DFT results

According to PBE+D3(BJ), W3MoS4Se4 (P3m1) has a lattice parameter a of 3.212 angstrom, a c of 24.87 angstrom, a density ρ of 8.157 g/cm^3, a mean nearest-neighbor separation of 2.459 angstrom, a shortest S–X distance (X in the first shell) of 2.405 angstrom and a d_max from S to its first coordination shell of 2.421 angstrom.
At the PBE level, CdHgBeTe3 (P3m1) (+0.75% uniaxial strain along [1-100]) shows a lattice parameter a of 4.475 angstrom, a c of 11.02 angstrom, a density ρ of 6.157 g/cm^3, a mean nearest-neighbor separation of 2.656 angstrom, a shortest Te–X distance (X in the first shell) of 2.423 angstrom and a d_max from Te to its first coordination shell of 2.838 angstrom.
In the lab, unstrained Ti3AlC2 (P63/mmc) shows a = 3.08, c = 18.58 Å and a density of 4.21 g/cm³. According to PBEsol, Ti3AlC2 (P63/mmc) (-0.5% biaxial strain in the (0001) plane) has a lattice parameter a of 3.036 angstrom, a c of 18.55 angstrom, a density ρ of 4.364 g/cm^3, a mean nearest-neighbor separation of 2.212 angstrom, a shortest C–X distance (X in the first shell) of 2.055 angstrom and a d_max from C to its first coordination shell of 2.172 angstrom.
According to PBEsol, BaScIr6Si4 (P6/mmm) has a lattice parameter a of 5.583 angstrom, a c of 7.306 angstrom, a density ρ of 12.19 g/cm^3 and a mean nearest-neighbor separation of 2.548 angstrom.
According to PBEsol, ordered In0.5Al0.5Sb (P3m1) (-0.5% biaxial strain in the (0001) plane) has a lattice parameter a of 4.449 angstrom, a c of 21.95 angstrom, a density ρ of 5.101 g/cm^3, a mean nearest-neighbor separation of 2.701 angstrom, a shortest Al–X distance (X in the first shell) of 2.652 angstrom and a d_max from Al to its first coordination shell of 2.701 angstrom.
At the r2SCAN+D3(BJ) level, SnGeSSe3 (P3m1) shows a lattice parameter a of 3.668 angstrom, a c of 12.24 angstrom, a density ρ of 5.360 g/cm^3 and a mean nearest-neighbor separation of 2.592 angstrom.
At the PBE level, PtNi5 (C2/m) shows a lattice parameter a of 4.428 angstrom, a cell parameter along the b axis of 7.676 angstrom, a c of 4.416 angstrom, a density ρ of 11.46 g/cm^3, a mean nearest-neighbor separation of 2.532 angstrom and a conventional unit cell angle β of 109.4 °.
According to PBE, RuNbO4 (Cmmm) (-2.4% biaxial strain in the (001) plane) has a lattice parameter a of 6.537 angstrom, a cell parameter along the b axis of 6.573 angstrom, a c of 3.144 angstrom, a density ρ of 6.342 g/cm^3, a mean nearest-neighbor separation of 2.009 angstrom and a shortest Ru–X distance (X in the first shell) of 2.016 angstrom.
Experimentally, GeSb2Te4 (stable, layered, R-3m) at ambient pressure has a density of 6.467 g/cm³ (calculated from lattice parameters). At the PBEsol level, GST-124 (I-4m2) (at 1 GPa) shows a lattice parameter a of 5.981 angstrom, a c of 11.78 angstrom, a density ρ of 6.516 g/cm^3, a mean nearest-neighbor separation of 2.946 angstrom, a shortest Sb–X distance (X in the first shell) of 2.991 angstrom and a d_max from Sb to its first coordination shell of 3.040 angstrom.
Experimentally, unstrained HfS2 (1T, P-3m1) has a = 3.63, c = 5.854 Å. Experimentally, unstrained HfS2 (P-3m1) has a density of 6.03 g/cm³. According to PBE+D3(BJ), 1T-hafnium disulphide (+1.5% biaxial strain in the (0001) plane) has a lattice parameter a of 3.652 angstrom, a c of 5.721 angstrom, a density ρ of 6.095 g/cm^3, a mean nearest-neighbor separation of 2.547 angstrom, a shortest S–X distance (X in the first shell) of 2.547 angstrom and a d_max from S to its first coordination shell of 2.547 angstrom.
As measured, PbHfO3 (Pbam) has a = 5.84, b = 11.706, c = 8.175 Å (powder neutron diffraction, on the paper's own axes). According to PBE, PbHfO3 (Pbam) (+0.5% uniaxial strain along [010]) has a lattice parameter a of 5.888 angstrom, a cell parameter along the b axis of 11.84 angstrom, a c of 8.228 angstrom, a density ρ of 10.05 g/cm^3, a mean nearest-neighbor separation of 2.166 angstrom and a shortest Hf–X distance (X in the first shell) of 2.049 angstrom.
According to rev-vdW-DF2, GeSiCSn (P3m1) has a lattice parameter a of 3.354 angstrom, a c of 15.17 angstrom, a density ρ of 5.202 g/cm^3 and a mean nearest-neighbor separation of 2.176 angstrom.
According to r²SCAN, Sn2Sb2Se5 (Cm) (-2% uniaxial strain along [100]) has a lattice parameter a of 12.95 angstrom, a cell parameter along the b axis of 5.870 angstrom, a c of 9.263 angstrom, a density ρ of 5.673 g/cm^3, a mean nearest-neighbor separation of 2.741 angstrom and a shortest Se–X distance (X in the first shell) of 2.671 angstrom.
According to rev-vdW-DF2, SnGe3Se2Te2 (Pm) (-1.5% biaxial strain in the (001) plane) has a lattice parameter a of 4.413 angstrom, a cell parameter along the b axis of 4.067 angstrom, a c of 11.76 angstrom, a density ρ of 5.903 g/cm^3, a mean nearest-neighbor separation of 2.707 angstrom and a shortest Sn–X distance (X in the first shell) of 2.774 angstrom.
According to PBEsol, Ag4CuAl5 (P-6m2) (at 4.5 GPa) has a lattice parameter a of 2.863 angstrom, a c of 21.30 angstrom, a density ρ of 6.920 g/cm^3, a mean nearest-neighbor separation of 2.675 angstrom, a shortest Cu–X distance (X in the first shell) of 2.528 angstrom and a d_max from Cu to its first coordination shell of 2.528 angstrom.
According to PBEsol, ordered Hf0.5Zr0.5 (R-3m) has a lattice parameter a of 3.140 angstrom, a c of 15.37 angstrom, a density ρ of 10.24 g/cm^3, a mean nearest-neighbor separation of 3.138 angstrom and a shortest interatomic distance involving Zr of 3.138 angstrom.
According to PBE, an atomically thin sheet of MoReS4 has a lattice parameter a of 3.143 angstrom, a cell parameter along the b axis of 5.562 angstrom, a mean nearest-neighbor separation of 2.397 angstrom, a thickness t measured between outermost atomic centres of 3.267 angstrom, a shortest Re–X distance (X in the first shell) of 2.382 angstrom and a d_max from Re to its first coordination shell of 2.415 angstrom.
Experiment gives BaS (Fm-3m) a = 6.386 Å (powder, XRD) and a density of 4.25 g/cm³ (given as specific gravity). According to LDA, rock-salt BaS (Fm-3m) has a lattice parameter a of 6.306 angstrom, a density ρ of 4.486 g/cm^3 and a mean nearest-neighbor separation of 3.153 angstrom.
As measured, LiNbO3 (R-3c) has a = 5.138, c = 13.499 Å (diffraction). As measured, LiNbO3 (point group 3m, R3c) has a density of 4.7 g/cm³ (single crystal). According to PBE, paraelectric LN has a lattice parameter a of 5.224 angstrom, a c of 13.79 angstrom, a density ρ of 4.518 g/cm^3, a mean nearest-neighbor separation of 1.988 angstrom, a shortest Nb–X distance (X in the first shell) of 1.997 angstrom and a d_max from Nb to its first coordination shell of 1.997 angstrom.
According to PBEsol, an atomically thin sheet of LuNbS6 (+1.5% uniaxial strain in its plane, at right angles to a shortest lattice vector) has a lattice parameter a of 3.431 angstrom, a cell parameter along the b axis of 5.119 angstrom, a mean nearest-neighbor separation of 2.308 angstrom, a thickness t measured between outermost atomic centres of 6.102 angstrom, a shortest Nb–X distance (X in the first shell) of 2.488 angstrom and a d_max from Nb to its first coordination shell of 2.667 angstrom.
At the r²SCAN level, ordered Sn0.25Ge0.375Si0.375 (P3m1) shows a lattice parameter a of 4.108 angstrom, a c of 13.46 angstrom, a density ρ of 4.555 g/cm^3 and a mean nearest-neighbor separation of 2.444 angstrom.
When AgCuO2 (C2/m) is measured, a = 6.062, b = 2.802, c = 5.859 Å (powder X-ray diffraction, on the paper's own axes). According to PBE, AgCuO2 (C2/m) (-3% biaxial strain in the (001) plane) (remark: doubtful) has a lattice parameter a of 6.382 angstrom and a density ρ of 6.538 g/cm^3.
As measured, unstrained NaOH (Cmcm) has a density of 2.03 g/cm³. According to PBEsol, monoclinic NaOH (P21/m) (+0.75% biaxial strain in the (010) plane) has a lattice parameter a of 3.432 angstrom, a cell parameter along the b axis of 3.363 angstrom, a c of 5.697 angstrom, a density ρ of 2.111 g/cm^3, a mean nearest-neighbor separation of 1.421 angstrom and a shortest H–X distance (X in the first shell) of 0.978 angstrom.
According to PBEsol, ordered Ge0.25Si0.75 (Fmm2) (-1.5% uniaxial strain along [001]) has a lattice parameter a of 3.893 angstrom, a cell parameter along the b axis of 9.523 angstrom, a c of 9.423 angstrom, a density ρ of 2.983 g/cm^3, a mean nearest-neighbor separation of 2.362 angstrom and a shortest Ge–X distance (X in the first shell) of 2.381 angstrom.